First-principles data

Formula	Space group	System	Theory	Remark	Cell volume per atom [Å³ per atom]	observed
Rb2SnGeI6	P4/mmm	-	PET-OMAD-S+D3(BJ) (machine-learned potential)	-	40.2	-
In3B5C	Amm2, No. 38	-	RPBE	-	13.4	-
Cu2PBr	P-6m2, No. 187	under 2 GPa pressure	PBE+D3(BJ)	-	19.3	-
Zn3CdF8	Pm-3m, No. 221	-	revPBE+D3(BJ)	-	11.6	-
SnGeSi2O8	P2/m, No. 10	-	SevenNet-0 (machine-learned potential)	-	9.6	-
BeGeCTe	I212121, No. 24	under uniaxial strain of -0.8% in the [100] direction	DFT-PBEsol	-	16.6	-
ZrCd2	Fd-3m, No. 227	-	DFT (LDA)	-	20.2	-
Si3C2Ge	P3m1, No. 156	-	rev-vdW-DF2	-	13.9	-
Sn5Ge3	Cm, No. 8	-	optB88-vdW	-	32.4	-
WMoS4	Pmma	-	GFN1-xTB (tight binding)	doubtful: it relaxed to a cell whose proportions differ from the given one's by over 8%	17.3	-
HfCrO5	Pm	-	DFT-PBE	doubtful	12.6	-
EuPd2Ge2	P4/nmm	-1.5% biaxial strain in the (110) plane	PET-OMat-S (machine-learned potential)	-	19.6	-
rock-salt TiB	Fm-3m, No. 225	-	MACE-MPA-0 (machine-learned potential)	-	11.4	TiB (Pnma): volume 10.67 Å³/atom (diffraction)
Pt3Cd3Sn2	Pm	-2% biaxial strain in the (001) plane	DFT-PBEsol	-	19.1	-
TiMoCSi	R3m	-	DFT-PBEsol	-	12.8	-
AgCoO2	R-3m, No. 166	under uniaxial strain of +0.75% in the [0001] direction	CHGNet 0.3.0+D3(BJ) (machine-learned potential)	-	11.1	-
AlCu	R-3m, No. 166	under biaxial strain of +0.8% in the (10-10) plane	EAM (force field)	-	13.1	unstrained AlCu (C2/m): volume 14.03 Å³/atom (diffraction)
PbSrTi2O6	P4mm	+3% uniaxial strain along [110]	rVV10	-	12.7	-
ZnI2O6	P21	-	DFT (r2SCAN)	-	14.7	-
Si2CGe	Pmn21	-	PET-OMAD-S (machine-learned potential)	-	14.7	-
La2Mn2O3Se2	I4/mmm, No. 139	under uniaxial strain of -1% in the [100] direction	MACE-MPA-0 (machine-learned potential)	-	18.7	-
La2GaAlO6	R-3	-	MACE-MPA-0 (machine-learned potential)	-	11.6	-
Ti4MoN5	P-6m2	-	DFT (LDA)	-	9.4	-
Nb2W3	Fmmm	-3% biaxial strain in the (001) plane	DFT-PBEsol	-	15.8	-